DFT results

In6N3PAs2 [P31m], at 8 GPa / HSE06 / mean atomic volume 19.4 Å³ per atom
TaO [P4/nmm], +2.4% [001] uniaxial strain / AM05 / mean atomic volume 11.4 Å³ per atom [expt.: unstrained TaO (Fm-3m): volume = 10.81 Å³/atom (diffraction)]
CuHg2ScSe4 [I-4] / PBEsol (remark: doubtful) / average high-frequency dielectric constant 10.96 / directionally averaged long-wavelength refractive index 3.311
Na2GeN2 [I4/mmm] / LDA (remark: doubtful) / average high-frequency dielectric constant 4.292 / directionally averaged long-wavelength refractive index 2.072
InAl2As3 [Imm2], biaxially strained by -1.2% in the (001) plane / AK13 / theoretical band gap E_g 2.29 eV
Ba2Ag2Se3 [C2/m] / SevenNet-0 (machine-learned potential) / heat of formation -1.23 eV atom⁻¹
SrLaAg2Si2 [P-3m1] / PBEsol / DOS near E_F (about ±0.2 eV) 0.569 states/eV per atom / polycrystalline shear modulus in the Voigt-Reuss-Hill approximation 32.68 GPa / aggregate Young's modulus Y (VRH) 84.32 GPa / second-order elastic constant C11 131.2 GPa / second-order elastic constant C12 57.50 GPa / second-order elastic constant C13 47.61 GPa
SnGe3C2 [P3m1], under 2.5 GPa / PBEsol / theoretical band gap E_g 0.00 eV
Al3B2As5 [R3m], in the unit cell of Ga3B2As5 / r2SCAN / mean distance to the closest neighbouring atom 2.236 angstrom / Al-site bond length averaged over the 4 nearest neighbours 2.384 angstrom
Ba2Cd2Au4LiZn [C222] / HISS (remark: doubtful) / DOS near E_F (about ±0.2 eV) 0.364 states/eV per atom
Sc2SbAsO6 [R3m], biaxially strained by -1.6% in the (10-10) plane / PBEsol (remark: without LO-TO splitting) / highest-frequency Γ mode without LO–TO splitting 754 1/cm
PtPd3 [Pm-3m], in the unit cell of PtNi3 / PBEsol / lowest zone-center optical phonon frequency (negative if imaginary) 222.2 1/cm
ScY3Ag2 [P4/mmm], in the unit cell of LaY3Ag2 / r2SCAN (remark: doubtful) / Drude plasma frequency for light polarized along c 2.106 eV
MnBeGeSiAs4 [I-4] / r2SCAN / heat of formation -0.21 eV atom⁻¹
MgCdZn5O7 [R3m] / LDA / mean atomic volume 11.9 Å³ per atom
Co2Ni3Ag [P4/mmm], biaxially strained by -0.75% in the (001) plane / PBEsol+DMFT / long-time d-shell moment in the paramagnet (maximum over sites) 1.263 Bohr magnetons / largest instantaneous d-shell moment m_inst 1.743 Bohr magnetons / quasiparticle mass renormalisation 2.997